Calculated properties

| compound | space group | system | method | remark | result | experiment |
|---|---|---|---|---|---|---|
| La₄Ti₃O₁₂ | R3̄ | substitutional yttrium impurity at the lanthanum site (YLa) (6-fold site), 1 in 12 | DFT (LDA) | - | calculated widest gap in the density of states around EF 2.956 eV; calculated energy separation between the highest filled and lowest empty states 2.956 eV | undoped La4Ti3O12 (R-3): band gap = 3.95 eV (powder, diffuse reflectance onset) |
| Ba2InGaO5 | Ima2 | Cd substituting for Ga, 1 in 4 | optB86b-vdW | doubtful: the moment doesn't fit the electron count, so bands are partly filled on this k-mesh | calculated widest gap in the density of states around EF 1.686 eV; calculated energy separation between the highest filled and lowest empty states 0.000 eV | - |
| Ga₃Al₅P₇As | R3m | neutral missing gallium atom (VGa) (site 2 of 3), 48-atom cell | DFT (LDA) | - | calculated widest gap in the density of states around EF 0.886 eV; calculated energy separation between the highest filled and lowest empty states 0.000 eV | - |
| ScAl2B3N6 | Cm | Sn substituting for Al (site 2 of 2), 1 in 6 | DFT-HSE06 | - | calculated widest gap in the density of states around EF 2.592 eV; calculated energy separation between the highest filled and lowest empty states 1.135 eV; net μ_spin per cell 1 μB; maximum atom-resolved spin moment 0.248 μB | - |
| Fr₅CuO₂Po | P4/mmm | substitutional chlorine impurity at the polonium site (ClPo), 1 in 4 | HLE16 | - | calculated widest gap in the density of states around EF 0.776 eV; calculated energy separation between the highest filled and lowest empty states 0.000 eV | - |
| ScAgV2O7 | C2 | Mo substituting for V, 1 in 6 | DFT-HSE06 | - | calculated widest gap in the density of states around EF 1.896 eV; calculated energy separation between the highest filled and lowest empty states 1.556 eV; net μ_spin per cell 1 μB; maximum atom-resolved spin moment 0.489 μB | - |
| Ba₃NiO₄ | R3̄c | - | DFT-HSE06 | - | calculated widest gap in the density of states around EF 3.474 eV; calculated energy separation between the highest filled and lowest empty states 3.474 eV; maximum atom-resolved spin moment 1.485 μB | - |
| Ca₄BiTe₂Br | I4/mmm | - | DFT-HSE06 | - | calculated widest gap in the density of states around EF 1.852 eV; calculated energy separation between the highest filled and lowest empty states 1.852 eV | - |
| ZnIn2SnO6 | R3 | neutral In interstitial, 40-atom cell | DFT-HSE06 | - | calculated widest gap in the density of states around EF 1.508 eV; calculated energy separation between the highest filled and lowest empty states 0.000 eV | - |
| LaSe2 | C2/m | As substituting for Se (next to 4 La and 1 Se), 1 in 16 | PBEsol0 | doubtful | calculated widest gap in the density of states around EF 1.067 eV | LaSe2 (P21/c): band gap = 1.06 eV (film, optical transmission) |
| titanium trisulfide | P2₁/m | substitutional ruthenium impurity at the titanium site (RuTi), 1 in 8 | DFT-HSE06 | - | calculated widest gap in the density of states around EF 1.434 eV; calculated energy separation between the highest filled and lowest empty states 1.434 eV | undoped TiS3 (P21/m): optical gap = 1.0 eV (rounded literature value) |
| In2Al3N5 | R3m | Ga substituting for In (site 2 of 2), 1 in 6 | DFT-HSE06 | - | calculated widest gap in the density of states around EF 2.376 eV; calculated energy separation between the highest filled and lowest empty states 2.376 eV | - |
| NiWO4 | P2/c | In substituting for Ni, 1 in 4 | AM05 | not the ground state | calculated widest gap in the density of states around EF 0.227 eV; calculated energy separation between the highest filled and lowest empty states 0.000 eV | NiWO4 (P2/c): optical gap = 3.0 eV (from a Tauc plot that assumes an indirect gap, at room temperature, by optical absorption, on a platelet of compacted powder) |
| BaZrAs₂O₈ | P3̄ | substitutional germanium impurity at the arsenic site (GeAs), 1 in 6 | DFT-HSE06 | - | calculated widest gap in the density of states around EF 4.637 eV; calculated energy separation between the highest filled and lowest empty states 1.409 eV; net μ_spin per cell 1 μB; maximum atom-resolved spin moment 0.686 μB | - |
| BaYSe₂F | P4/mmm | neutral missing yttrium atom (VY), 30-atom cell | r²SCAN+D3(BJ) | - | calculated widest gap in the density of states around EF 2.254 eV; calculated energy separation between the highest filled and lowest empty states 0.000 eV | - |
| InAl₅N₄As₂ | R3 | - | DD-RSH-CAM | - | calculated widest gap in the density of states around EF 1.606 eV; calculated energy separation between the highest filled and lowest empty states 1.606 eV | - |